Simulation summary

At the MACE-MPA-0 (machine-learned potential) level, AgNi4Sn (space group F-43m, cubic) (remark: without LO-TO splitting) shows a highest phonon wavenumber at q = 0 (without LO–TO splitting) of 305 cm-1.
According to PBEsol, silver indium selenide (AgInSe2) (space group R3m, rhombohedral) (remark: without LO-TO splitting) has a highest phonon wavenumber at q = 0 (without LO–TO splitting) of 218 cm-1. Measurements on AgInSe2 (I-42d) find a highest zone-centre phonon of 219 cm⁻¹ (single crystal, polarised far-infrared reflectivity at room temperature).
At the r2SCAN level, CdMgS2 (space group R3m, rhombohedral) (-0.5% uniaxial strain along [0001]) (remark: without LO-TO splitting) shows a highest phonon wavenumber at q = 0 (without LO–TO splitting) of 342 cm-1.
At the HISS level, BaGa2O6Pb (space group R-3, rhombohedral) (remark: without LO-TO splitting) shows a highest phonon wavenumber at q = 0 (without LO–TO splitting) of 603 cm-1.
According to rVV10, As2GeSnTe4Ti4 (space group I-42m, tetragonal) (at 4.5 GPa) (remark: without LO-TO splitting) has a highest phonon wavenumber at q = 0 (without LO–TO splitting) of 267 cm-1.
According to r2SCAN, TiAl3-type Pd3V (+4.5% shear strain between [100] and [001]) (remark: without LO-TO splitting) has a highest phonon wavenumber at q = 0 (without LO–TO splitting) of 220 cm-1.
At the HSE06 level, AgAlSn (space group F-43m, cubic) (on the lattice of PtAlSn) (remark: without LO-TO splitting) shows a highest phonon wavenumber at q = 0 (without LO–TO splitting) of 223 cm-1.
According to r2SCAN, AsAuCa (space group P-6m2, hexagonal) (+4.5% uniaxial strain along [1-100], other dimensions held) (remark: without LO-TO splitting) has a highest phonon wavenumber at q = 0 (without LO–TO splitting) of 158 cm-1.
According to HSE06, LaP2Sc (space group P4/mmm, tetragonal) (remark: without LO-TO splitting) has a highest phonon wavenumber at q = 0 (without LO–TO splitting) of 322 cm-1.
At the MACE-MPA-0 (machine-learned potential) level, MgPb3S2Se2 (space group R3m) (remark: without LO-TO splitting) shows a highest phonon wavenumber at q = 0 (without LO–TO splitting) of 275 cm-1.
At the r2SCAN level, Ag2O4SiZn (space group Pc, monoclinic) (+3% biaxial strain in the (001) plane, other dimensions held) (remark: without LO-TO splitting) shows a highest phonon wavenumber at q = 0 (without LO–TO splitting) of 888 cm-1.
According to PBEsol, Ca3MgO (space group Pm-3m, cubic) (remark: without LO-TO splitting) has a highest phonon wavenumber at q = 0 (without LO–TO splitting) of 254 cm-1.
At the PET-MAD-S 1.6+D3(BJ) (machine-learned potential) level, In3Ga2As2P3 (space group R3m) (remark: without LO-TO splitting) shows a highest phonon wavenumber at q = 0 (without LO–TO splitting) of 369 cm-1.
According to HSE06, Sc2HfRu2 (space group P-3m1) (remark: without LO-TO splitting) has a highest phonon wavenumber at q = 0 (without LO–TO splitting) of 229 cm-1.
According to PET-OMat-S (machine-learned potential), Co4Pt (space group Immm, orthorhombic) (on the lattice of Co4Ni) (remark: without LO-TO splitting) has a highest phonon wavenumber at q = 0 (without LO–TO splitting) of 322 cm-1.
According to PBEsol, AsBa2Cs2Sb (space group P4mm, tetragonal) (at 0.5 GPa) (remark: without LO-TO splitting) has a highest phonon wavenumber at q = 0 (without LO–TO splitting) of 122 cm-1.
According to MACE-MPA-0 (machine-learned potential), Ti3Mo4 (space group R3m) (remark: without LO-TO splitting) has a highest phonon wavenumber at q = 0 (without LO–TO splitting) of 256 cm-1.
At the GFN1-xTB (tight binding) level, MoSe8TiW2 (space group Pmm2, orthorhombic) (+1.5% shear strain between [010] and [100]) (remark: doubtful: it relaxed to a cell whose proportions differ from the given one's by over 8%; without LO-TO splitting) shows a highest phonon wavenumber at q = 0 (without LO–TO splitting) of 301 cm-1.
According to EAM (force field), Ag5Cu (space group Pmmm, orthorhombic) (remark: without LO-TO splitting) has a highest phonon wavenumber at q = 0 (without LO–TO splitting) of 183 cm-1.
According to PBEsol, AuCNO (space group R-3, rhombohedral) (at 4 GPa) (remark: without LO-TO splitting) has a highest phonon wavenumber at q = 0 (without LO–TO splitting) of 2147 cm-1.
According to PBEsol, scheelite-type barium tungstate (space group I41/a, tetragonal) (remark: without LO-TO splitting) has a highest phonon wavenumber at q = 0 (without LO–TO splitting) of 920 cm-1. In experiments on it, the highest zone-centre phonon is 925 cm⁻¹ (spontaneous Raman).
According to r2SCAN, Ca2CoZnO2Se2 (space group P3m1) (remark: not the ground state; without LO-TO splitting) has a highest phonon wavenumber at q = 0 (without LO–TO splitting) of 629 cm-1.
At the Tersoff (force field) level, 2H-SiC (space group P63mc) (+1.2% shear strain between [11-20] and [1-100]) (remark: without LO-TO splitting) shows a highest phonon wavenumber at q = 0 (without LO–TO splitting) of 1000 cm-1. When unstrained SiC (3-layer polytype, F-43m) is measured, the highest zone-centre phonon is 795 cm⁻¹ (Raman).
At the r2SCAN+D3(BJ) level, Nb2ReS8Zr (space group P3m1, trigonal) (remark: doubtful; without LO-TO splitting) shows a highest phonon wavenumber at q = 0 (without LO–TO splitting) of 408 cm-1.